Simulation summary

[CHGNet 0.3.0 (machine-learned potential)] Sc2AsS (R-3m), (11-20) surface, 3.7 Å film: surface energy = 0.60 J/m²
[HISS] rhombohedral ThBaSb2(11-20) surface (R-3m, no. 166), film thickness 9.2 Å: calculated smallest direct gap = 0.948 eV
[PET-MAD-S 1.6+D3(BJ) (machine-learned potential)] monoclinic AuBaSbTe3 (P21/m, no. 11) (remark: without LO-TO splitting): highest zone-center phonon frequency = 141 cm⁻¹
[r2SCAN] NaCl-type SnSe, W_Sn defect, on 1 of 16 sublattice sites (remark: doubtful: the moment doesn't fit the electron count, so bands are partly filled on this k-mesh): net spin moment of the cell = 3.273 μB, largest spin moment on one atom = 2.082 μB
[PBEsol] hexagonal Co4NbTa (P-6m2, no. 187), neutral Co_Nb defect, 36-atom simulation cell: density of states within about 0.4 eV of the Fermi level = 1.387 states/eV per atom, spin polarisation near the Fermi level = -11.68 %, net spin moment of the cell = 11.74 μB, largest spin moment on one atom = 1.013 μB
[r2SCAN] RaCrS2 (P4/nmm): formation energy = -1.62 eV per atom
[EV93] monoclinic Bi2Ge2O7(110) surface (C2/m, no. 12), film thickness 11.3 Å: electron affinity = 2.99 eV
[AM05] triclinic Pd3Sr3Si (P-1, no. 2), neutral Vac_Pd defect (next to 3 Si), 28-atom simulation cell: density of states within about 0.4 eV of the Fermi level = 0.500 states/eV per atom
[M06-SX] cubic HgKRbTe (F-43m, no. 216), Li_K defect, on 1 of 8 sublattice sites: calculated widest gap near the Fermi level = 2.310 eV, calculated gap between filled and empty levels = 2.310 eV
[r2SCAN] CsSnSbBr6 (P312): mean electron effective mass = 0.73 electron masses
[HSE06] AgFeO2, (001) film, about 10 Å thick (on the ordered crystal's own axes), with Na for the outermost Ag (remark: doubtful: the run may have ended in a false, metastable or unconverged electronic or spin state): electron affinity = 2.33 eV
[r2SCAN] orthorhombic Sc2Te3(001) surface (Fddd, no. 70), film thickness 18.2 Å: electron affinity = 4.46 eV
[r2SCAN] L12 YPd3 (Pm-3m), (111) surface, 7.0 Å film: surface energy = 1.51 J/m²
[LDA] AlInSc4, film, in (11-20) orientation,, around 7 Å in thickness: work function = 4.03 eV
[r2SCAN] hexagonal SnPd2Ca(10-10) surface (P63/mmc, no. 194), film thickness 3.9 Å: surface energy = 1.24 J/m²
[HSE06] Bi5SbSe3Te6, isolated sheet: lattice constant a = 4.279 Å, lattice constant b = 11.35 Å, height between the outermost atoms = 7.416 Å
[HISS] monoclinic Ti2Zr3S10 (C2/m, no. 12), isolated sheet, 2 layers thick: calculated smallest direct gap = 1.797 eV, hole mass (harmonic mean over directions) = 0.281 m_e
[PBEsol] Nb4Ru5Co (C2/m), (010) surface, 8.4 Å film: surface energy = 2.74 J/m²
[PBEsol] tetragonal InPt2U2(100) surface (P4/mbm, no. 127), film thickness 3.8 Å (remark: not the ground state): density of states within about 0.2 eV of the Fermi level = 2.596 states/eV per atom, spin polarisation near the Fermi level = 56.69 %, largest spin moment on one atom = 2.099 μB
[TASK] γ-GaSe (R3m), Cr substituting for Se (site 1 of 2), 1 in 14: net spin moment of the cell = 4.001 μB, largest spin moment on one atom = 4.179 μB
[HISS+SOC] trigonal ZrAl2PbO6 (P-3m1, no. 164): mean electron effective mass = 1.27 electron masses
[PBEsol] Pt3Cu (P4/mmm), (110) surface, 3.9 Å film (remark: doubtful): density of states within about 0.2 eV of the Fermi level = 1.759 states/eV per atom
[PET-OMat-S (machine-learned potential)] rhombohedral CuGeAsTe (R3m, no. 160), neutral As_i defect, 28-atom supercell, elemental reference states: formation energy = 1.46 eV
[r²SCAN+D3(BJ)] monoclinic In2Te3 (C2/m, no. 12): calculated band gap = 1.00 eV [observed: In2Te3 (high-temperature, sphalerite, F-43m): band gap 1.04 eV (298 K)]
[r²SCAN+SOC] rhombohedral In3Ag3Mg (R-3, no. 148): density of states within about 0.4 eV of the Fermi level = 0.256 states/eV per atom
[MACE-MPA-0 (machine-learned potential)] orthorhombic SnIn3Al4Cu4Sc4 (Immm, no. 71): volume = 18.0 Å³ per atom
[optB88-vdW] tetragonal BiAlPt2Zr2(110) surface (I-42d, no. 122), film thickness 4.5 Å: work function = 3.68 eV
[WC] PbSn2Te3 (Immm), (100) surface, 9.0 Å film: calculated band gap = 0.68 eV
[PBEsol] orthorhombic Pt2TeSe3 (Pmc21, no. 26): mean distance from Se to its 3 nearest neighbours = 2.536 Å
[BLYP+D3(BJ)] cubic CdMgRb2F6(110) surface (Fm-3m, no. 225), film thickness 9.0 Å: ionization potential = 6.55 eV
[r²SCAN+D3(BJ)] orthorhombic In2S3 (Cmc21, no. 36), isolated sheet, 1-layer slab: ionization potential = 7.09 eV
[r2SCAN] KGaSb4 (Pnma): lattice constant a = 10.53 Å, lattice constant b = 4.242 Å, lattice constant c = 17.97 Å [observed: a = 10.347, b = 4.201, c = 17.807 Å (synchrotron powder XRD, on the paper's own axes)]